Computed values

GGA-PBEsol predicts that NbO8V3 (#12) has a formation energy of -2.54 eV/atom. PET-OMat-S+D3(BJ) (machine-learned potential) predicts that Hg2Te3Zn (#5) has a volume of 28.9 Å³/atom. LDA predicts that wurtzite OZn (shear strain of +1.5% between the [11-20] and [0001] directions) has a mean distance to the nearest neighbour of 1.950 Å, a shortest distance from Zn to its first shell of neighbours of 1.950 Å and a longest distance from Zn to its first shell of neighbours of 1.956 Å. SevenNet-0 (machine-learned potential) predicts that Ba2MgS3 (#174) has a bulk modulus of 31 GPa. GGA-PBE predicts that InLa2O6Sc (#14) (shear strain of +1.12% between the [010] and [001] directions) has a mean distance to the nearest neighbour of 2.191 Å, a shortest distance from La to its first shell of neighbours of 2.381 Å and a longest distance from La to its first shell of neighbours of 3.038 Å. GGA-PBE predicts that Al4AsP2Sb (#25) (uniaxial [100] strain of +1%) (remark: doubtful) has a mean electronic relative permittivity of 9.645 and a long-wavelength refractive index (mean over directions) of 3.106. GGA-PBEsol predicts that PbSn9 (#5) (at 4 gigapascals) has a density of 8.261 g/cm³, a mean distance to the nearest neighbour of 2.960 Å, a shortest distance from Sn to its first shell of neighbours of 2.938 Å, a longest distance from Sn to its first shell of neighbours of 3.156 Å and a change in volume of -6.197 %. GGA-PBEsol gives MgO2Zn (#8) ((010)-plane biaxial strain: +2%) an energy relative to the unstrained cell of 4.824 meV/atom and a mean in-plane stress, positive in tension of 3.668 GPa. SevenNet-l3i5 (machine-learned potential) gives As2Ga2In3Sb3 (#8) a shear modulus (Hill average) of 17.35 GPa, a Young's modulus (Hill average) of 45.76 GPa, a Poisson's ratio (Hill average) of 0.319, a Vickers hardness (empirical estimate) of 2.620 GPa, a longitudinal speed of sound in a polycrystal of 3.489 km/s and a transverse speed of sound in a polycrystal of 1.800 km/s. GGA-PBE gives MnNi2Si (Fm-3m) a density of states within about 0.2 eV of the Fermi level of 0.687 states/eV per atom, a mean Fermi velocity of 3.939 10⁵ m/s, a spin polarisation near the Fermi level of -28.67 % and a largest spin moment on one atom of 3.224 μB. HSEsol gives O6PbSrZr2 (#121) a computed smallest direct gap of 4.486 eV. GGA-PBE gives fluorite O2Ti (#225) (at 6 gigapascals) a volume of 9.2 Å³/atom. As measured, O2Ti (P42/mnm) at ambient pressure has a volume of 10.39 Å³/atom (300 K, diffraction). r2SCAN+rVV10 predicts that cubic O3SrTi (uniaxial [110] strain of -1%) (remark: doubtful) has a hole mass (harmonic mean over directions) of 1.143 m_e. GGA-PBEsol gives PbPt6Sb (#123) (remark: doubtful: it includes the strain energy of another functional's geometry) a formation energy of -0.10 eV/atom. GGA-PBEsol gives rhombohedral YOF (R-3m) (+2.4% biaxial strain in the (0001) plane) a strain normal to the (0001) plane of -2.184 %. AM05 gives BN (F-43m) a mean electronic relative permittivity of 4.623. In experiments on it, the electronic permittivity is 4.5 (zincblende). MACE-MPA-0+D3(BJ) (machine-learned potential) predicts that Ba2TiSnO6 (P4/mmm) has a formation energy of -2.88 eV/atom. MACE-MPA-0+D3(BJ) (machine-learned potential) gives HfO4Si (#109) a volume of 10.1 Å³/atom. In experiments on HfO4Si (I41/amd), the volume is 10.73 Å³/atom (diffraction). LDA predicts that PbGeSi2O8 (C2/m) has a computed band gap of 1.30 eV. mBJ gives AlInN4Sc2 (#47) ((001)-plane biaxial strain: +1.5%) a computed smallest direct gap of 1.860 eV. SevenNet-0 (machine-learned potential) predicts that GeSi2 (#8) (at 6 gigapascals) has a volume of 20.2 Å³/atom. PBE+D3(BJ) gives MoPtS4 (#187) a volume of 17.9 Å³/atom. MACE-MPA-0+D3(BJ) (machine-learned potential) gives Ba2SrTi3O9 (Cmmm) (-2.25% uniaxial strain along [001]) an energy relative to the unstrained cell of 5.401 meV/atom and a uniaxial stress, positive in tension of -6.308 GPa. MACE-MPA-0 (machine-learned potential) gives Al2As3In (#156) (cell parameters taken from InAl2Sb3) a bulk modulus of 17 GPa.